How well do first-principles methods describe RbLiBi2Mo4O16 (C2/c)?

### Volume
| source | value | notes |
|---|---|---|
| lab | 14.03 Å³/atom | diffraction |
| DFT (r2SCAN) | 14.07 Å³/atom | calculated |